{"formula": "cubic strontium titanate", "case": "-1% uniaxial strain along [110]", "experiment": "unstrained SrTiO3 (cubic perovskite, Pm-3m): highest zone-centre phonon = 546 cm⁻¹ (earlier experimental reports)", "xc": "PBEsol", "remark": "without LO-TO splitting", "highest zone-center phonon [cm-1]": 548}
{"formula": "wurtzite aluminum nitride", "sg": "P6_3mc, #186", "case": "+2.4% shear strain between [0001] and [11-20]", "xc": "PBEsol", "electron effective mass [m_e]": 0.35}
{"formula": "LiNbO2", "sg": "P-3m1", "xc": "r²SCAN", "density of states within about 0.4 eV of the Fermi level [states/eV per atom]": 0.287}
{"formula": "Nb3AsP2", "sg": "C2, #5", "case": "+2.4% biaxial strain in the (100) plane", "xc": "r²SCAN", "strain normal to the (100) plane [%]": -1.437}
{"formula": "HfZrGe2O8", "sg": "I-4, #82", "case": "-1% biaxial strain in the (100) plane", "xc": "PBE", "energy relative to the unstrained cell [meV/atom]": 2.447, "mean in-plane stress, positive in tension [GPa]": -3.606}
{"formula": "WSeTe", "sg": "Pnma", "xc": "rev-vdW-DF2", "formation energy [eV/atom]": -0.28}
{"formula": "Al2Ga2PAs3", "sg": "Pm", "xc": "PBEsol", "mean distance from the Al site to its 4 nearest neighbours [Å]": 2.441}
{"formula": "cobalt platinum nickel silicide CoPt2Ni2Si4", "sg": "P3m1, #156", "case": "+0.5% uniaxial strain along [0001]", "xc": "LDA", "density of states within about 0.2 eV of the Fermi level [states/eV per atom]": 0.485, "energy relative to the unstrained cell [meV/atom]": 0.216, "uniaxial stress, positive in tension [GPa]": 0.987}
{"formula": "potassium lanthanum gold oxide KLaAu4O8", "sg": "I-4, #82", "case": "-1% biaxial strain in the (001) plane", "xc": "PBEsol", "lattice constant a [Å]": 6.148, "lattice constant c [Å]": 10.24, "density [g/cm³]": 9.384, "mean distance to the nearest neighbour [Å]": 2.084, "shortest distance from O to its first shell of neighbours [Å]": 1.999, "longest distance from O to its first shell of neighbours [Å]": 2.010}
{"formula": "magnetite (Fe3O4)", "sg": "Fd-3m", "experiment": "formation enthalpy = -1118.4 kJ/mol (magnetite, α, 298 K)", "xc": "PBEsol", "formation energy [eV/atom]": -1.34}
{"formula": "fcc silver", "experiment": "volume = 16.87 Å³/atom (diffraction)", "xc": "LDA", "volume [Å³/atom]": 16.0}
{"formula": "TeSe5", "sg": "P1, #1", "case": "-1% uniaxial strain along [001]", "xc": "PBEsol", "remark": "doubtful", "static dielectric constant": 39.6}